Computed values

Task: estimate the r2SCAN result for a (100)-oriented surface of U₂Pd₂Sn intermetallic in P4/mbm (7.4 Å thick).
Answer: calculated band gap 0.00 eV
In experiments on bulk U2Pd2Sn (P4/mbm), the band gap is 0 eV (a metal, no gap).

Task: estimate the HSE06 result for a (010)-oriented surface of titanium aluminum vanadium carbide (TiAlV₂C₄) in C2/m (4.4 Å thick).
Answer: calculated band gap 0.00 eV

Q: What does BEEF-vdW give for Y4Ag2ZnAl in R-3m?
A: The calculated band gap is 0.00 eV.

Q: What does r2SCAN+SOC give for niobium telluride (Nb₅Te₄) in I4/m?
A: The calculated band gap is 0.00 eV.

Task: estimate the PBEsol result for a (010)-oriented surface of Zn₂SiF₈ in C2/m (9.7 Å thick).
Answer: calculated band gap 3.75 eV

Q: What does HSE06 give for Ba2Zn3GaSn4 in P-4m2?
A: The calculated band gap is 0.00 eV.

Q: What does HSE03 give for a (100)-oriented surface of magnesium cadmium oxide (MgCd₄O₅) in I-4 (15.7 Å thick)?
A: The calculated band gap is 0.67 eV.

Q: What does HSE06 give for the (100) surface of MgZn2Se3 in I-4m2 (4.0 Å film)?
A: The calculated band gap is 3.54 eV.

Q: What does HLE17 give for Ta2Te5Se3 in Pm?
A: The calculated band gap is 0.00 eV.

Task: estimate the HSE06 result for LuHOSe in P2₁/m.
Answer: calculated band gap 3.18 eV

Task: estimate the HSE12s result for yttrium aluminum oxide (YAl₃O₆) in C2/c.
Answer: calculated band gap 6.63 eV

Q: What does r2SCAN+SOC give for a (110)-oriented surface of Ta₅Pd intermetallic in P4/mmm (4.6 Å thick)?
A: The calculated band gap is 0.00 eV.

Task: estimate the WC result for HfZrPtAu intermetallic in P4mm.
Answer: calculated band gap 0.00 eV

Q: What does HISS give for a (110)-oriented surface of CoPtCu₂ intermetallic in P4mm (3.8 Å thick)?
A: The calculated band gap is 0.00 eV.

Q: What does TASK give for a (100)-oriented surface of strontium calcium germanide (SrCaGe) in P4/nmm (12.2 Å thick)?
A: The calculated band gap is 1.03 eV.

Task: estimate the TASK result for Sr₂TeBr₂ in R-3m.
Answer: calculated band gap 4.39 eV

Q: What does HISS give for a (110)-oriented surface of Y₃Rh₂Sn intermetallic in P4/mmm (9.5 Å thick)?
A: The calculated band gap is 0.00 eV.

Q: What does PBEsol give for a film, in (11-20) orientation, of Sr₂AsI (thickness: approx. 9 Å, indexing: ordered cell, substitution: P for outermost As)?
A: The calculated band gap is 1.23 eV.

Q: What does HSE06 give for a (11-20)-oriented surface of strontium iridium gallium oxide (SrIrGaO₆) in P312 (10.3 Å thick)?
A: The calculated band gap is 0.83 eV.

Q: What does HSE06 give for IrNiCuAg₄ intermetallic in Cm?
A: The calculated band gap is 0.00 eV.

Task: estimate the HSE06 result for the (110) surface of RbAg3Se2 in C2/m (8.3 Å film).
Answer: calculated band gap 2.20 eV

Task: estimate the rev-vdW-DF2 result for W₂Mo₂S₂Te₅Se in Cm.
Answer: calculated band gap 0.75 eV

Task: estimate the rev-vdW-DF2 result for SrCaIr4In4 in Cmmm.
Answer: calculated band gap 0.00 eV

Q: What does HSE06 give for a (10-10)-oriented surface of Pt₂Pd₇ intermetallic in P-62m (6.6 Å thick)?
A: The calculated band gap is 0.00 eV.

Q: What does LDA give for Sc₆SiSe₃S₂ in C2/m?
A: The calculated band gap is 0.00 eV.

Q: What does HSE06 give for the (11-20) surface of GaAlSe3 in R3c (9.7 Å film) (remark: doubtful: the cells may differ in a second way, such as a distortion that only some of them made, so their differences needn't come from the stated change)?
A: The calculated band gap is 2.31 eV.

Task: estimate the HSE06 result for platinum tin antimonide (Pt₇SnSb₂) in I4/mmm.
Answer: calculated band gap 0.00 eV

Task: estimate the HISS+SOC result for a (110)-oriented surface of TiPd₂In intermetallic in Fm-3m (11.2 Å thick).
Answer: calculated band gap 0.00 eV

Q: What does r2SCAN give for SrCaAu4Al2 in C2/m?
A: The calculated band gap is 0.00 eV.

Q: What does HISS give for Cs2InCrI6 in Fm-3m (remark: not the ground state)?
A: The calculated band gap is 1.23 eV.

Q: What does r2SCAN give for a (001)-oriented surface of TlHfS₂Cl in P2₁/m (8.4 Å thick)?
A: The calculated band gap is 1.97 eV.

Q: What does HISS give for a (010)-oriented surface of blossite (Cu₂V₂O₇) (5.1 Å thick) (remark: not the ground state)?
A: The calculated band gap is 3.65 eV.
When bulk Cu2V2O7 (Fdd2) is measured, the band gap is 2.13 eV (powder, diffuse reflectance).